First-principles data

Q: What does PBEsol give for ordered Cd0.5Hg0.5Se in Pmn2_1?
A: The ρ is 6.822 g/cm^3, the average distance from each atom to its closest neighbor is 2.645 angstrom, the cell length a is 4.328 angstrom, the b-axis lattice constant is 7.484 angstrom, the c lattice constant is 7.078 angstrom and the Se-site bond length averaged over the 4 nearest neighbours is 2.650 angstrom.

Task: estimate the r²SCAN result for Mg2TiSiO6 in R-3 (R-3 order with 0% unlike pairs).
Answer: ρ 3.861 g/cm^3, average distance from each atom to its closest neighbor 1.859 angstrom, cell length a 4.886 angstrom and c lattice constant 27.53 angstrom

As measured, Ba2ZrO4 (I4/mmm) has a = 4.205, c = 13.587 Å (diffraction).
Q: What does PBE give for Ruddlesden-Popper Ba2ZrO4?
A: The ρ is 5.909 g/cm^3, the average distance from each atom to its closest neighbor is 2.273 angstrom, the cell length a is 4.218 angstrom, the c lattice constant is 13.58 angstrom and the Zr-site bond length averaged over the 6 nearest neighbours is 2.114 angstrom.

In the lab, KAuF4 (I4/mcm) shows a density of 5.07 g/cm³ (KBrF4 type, powder, X-ray density) and a = 5.99, c = 11.38 Å (powder diffraction).
Task: estimate the PBE result for KAuF4 in I4/mcm.
Answer: ρ 4.642 g/cm^3, average distance from each atom to its closest neighbor 2.097 angstrom, cell length a 6.229 angstrom, c lattice constant 11.51 angstrom and K-site bond length averaged over the 8 nearest neighbours 2.785 angstrom